Computed values

DFT-HSE06 gives trigonal cesium iron molybdenum oxide CsFeMoO5 in P31 a calculated direct band gap of 4.37 eV.
r2SCANh gives tetragonal lithium gallium sulfide LiGaS2 in I-42d a calculated direct band gap of 3.50 eV, a calculated band gap in the presence of spin-orbit coupling of 3.47 eV, a density of 2.87 g/cm³ and a ΔE vs. competing phases of 59 meV atom⁻¹. Experimentally, LiGaS2 (Pna21) has a band gap of 4.15 eV and a density of 2.94 g/cm³ (calculated X-ray density). Experimentally, LiGaS2 (orthorhombic Pna21) has a band gap of 4.15 eV (single crystal, optical absorption).
DFT-r2SCAN predicts that orthorhombic thallium silver sulfide TlAgS in Pnma has a calculated direct band gap of 0.66 eV.
DFT-HSE06 predicts that triclinic thulium yttrium oxide Tm3Y13O24 in P1 (remark: 4f levels left out) has a calculated direct band gap of 5.62 eV.
DFT-HSE06 predicts that CO2-III in Cmce has a calculated direct band gap of 8.79 eV.
DFT-HSE06 predicts that calcium ferrite-type MgAl2O4 in Pnma has a calculated direct band gap of 7.14 eV.
DFT-HSE06 predicts that tetragonal magnesium selenide MgSe in I4/mcm has a calculated direct band gap of 3.08 eV and a calculated band gap in the presence of spin-orbit coupling of 2.91 eV. In the lab, MgSe (zinc blende, F-43m) shows a band gap of 4.05 eV (300 K). In the lab, MgSe (zincblende, F-43m) shows a band gap of 4.0 eV.
r2SCAN+U gives NiPd2F6 in P21/c a calculated direct band gap of 1.52 eV.
DFT-HSE06 predicts that ScMgCCl in P63mc has a calculated direct band gap of 3.30 eV.
DFT-HSE06 predicts that monoclinic yttrium osmium oxide YOsO4 in P21/c has a calculated direct band gap of 2.24 eV.
r2SCAN+rVV10 predicts that monoclinic AgCu2O4Sb in P2/c has a calculated direct band gap of 0.45 eV.
r2SCAN+rVV10 predicts that orthorhombic BiILi2O5 in Pnnm has a calculated direct band gap of 3.23 eV.
DFT-r2SCAN gives bixbyite Ga2O3 (no spin) a calculated direct band gap of 3.36 eV. Experiment gives Ga2O3 (β, monoclinic, C2/m) a smallest direct gap of 4.76 eV.
r2SCAN+U predicts that triclinic lanthanum nickel indium oxide La2NiInO6 in P-1 has a calculated direct band gap of 0.08 eV.
DFT-HSE06 gives monoclinic aluminum tin fluoride Al3Sn2F17 in C2/c a calculated direct band gap of 6.57 eV.
PBE0 gives monoclinic B2HfO5 in P21/c a calculated direct band gap of 7.20 eV, a calculated band gap in the presence of spin-orbit coupling of 7.07 eV, a density of 6.87 g/cm³ and a ΔE vs. competing phases of -21 meV atom⁻¹.